compound	symmetry	system	method	volume [Å³ per atom]	experiment
ordered Cd₀.₅Hg₀.₅BrI	P4̄m2	under uniaxial strain of +1% in the [110] direction	PET-OMAD-S+D3(BJ) (machine-learned potential)	34	-
V₂CO	P6̄m2	-	DFT-PBEsol	9	-
scandia	R3̄c	under uniaxial strain of -1% in the [11̄00] direction	DFT-r2SCAN	12	unstrained Sc2O3 (Ia-3): volume 11.96 Å³/atom (diffraction)
LAO	Imma	-	PET-OMAD-S+D3(BJ) (machine-learned potential)	11	LaAlO3 (Pm-3m): volume 11.08 Å³/atom (diffraction)